Within r²SCAN, Tm<sub>5</sub>AsS<sub>4</sub> (Immm) is found to have a heat of formation of -2.14 eV atom⁻¹.
Within r²SCAN+rVV10, olivine-type sodium tetrafluoroberyllate is found to have a heat of formation of -3.27 eV atom⁻¹.
Within r²SCAN+rVV10, YbSn (P4/mmm) is found to have a heat of formation of -0.77 eV atom⁻¹.
Within HSE06, BaTa2O6 (P-31m) is found to have a heat of formation of -3.12 eV atom⁻¹.
Within r²SCAN, Nb<sub>3</sub>In<sub>2</sub>S<sub>6</sub> (P-62m) is found to have a heat of formation of -1.03 eV atom⁻¹.
Within r²SCAN, Pd<sub>4</sub>Sr<sub>3</sub>As<sub>4</sub> (Pmmm) is found to have a heat of formation of -0.99 eV atom⁻¹.
Within r²SCAN, Sc<sub>5</sub>Si<sub>3</sub> (P6<sub>3</sub>/mcm) is found to have a heat of formation of -0.81 eV atom⁻¹. Experiment gives it a formation enthalpy of -719.1 kJ/mol (solute-solvent drop calorimetry at 1473 K).
Within r²SCAN+U, LiV3O3F7 (P1) is found to have a heat of formation of -2.90 eV atom⁻¹.
Th2OsSn (Fm-3m) was studied in r²SCAN+rVV10, where its heat of formation equals -0.07 eV atom⁻¹.
Within r²SCAN, rock-salt thorium monocarbide (Fm-3m) (NSP calculation) is found to have a heat of formation of -0.41 eV atom⁻¹. In experiments on ThC (Fm-3m), the formation enthalpy is -123.8 kJ/mol, or -0.6418 eV/atom (298 K, standard enthalpy of formation).
Within HSE06, double perovskite Ba2MnWO6 (Fm-3m) is found to have a heat of formation of -2.62 eV atom⁻¹.
Within r²SCAN, NaSbTeO<sub>6</sub> (Imma) is found to have a heat of formation of -1.43 eV atom⁻¹.
HfTiO4 (P21212) was studied in r²SCAN, where its heat of formation equals -3.52 eV atom⁻¹. In experiments on HfTiO4 (orthorhombic alpha-PbO2 type, disordered, Pbcn), the formation enthalpy is -2034 kJ/mol (powder, 298 K, oxide-melt solution calorimetry with tabulated oxide enthalpies).
NaNbO<sub>3</sub> (sodium niobate) (R3c) was studied in r²SCAN, where its heat of formation equals -2.74 eV atom⁻¹. When NaNbO3 (Pbcm) is measured, the formation enthalpy is -1315.9 kJ/mol (298 K).
ThCo2H6 (P6/mmm) was studied in r²SCAN, where its heat of formation equals -0.33 eV atom⁻¹.
Within r²SCAN, fresnoite-type V<sub>3</sub>K<sub>2</sub>O<sub>8</sub> is found to have a heat of formation of -2.59 eV atom⁻¹.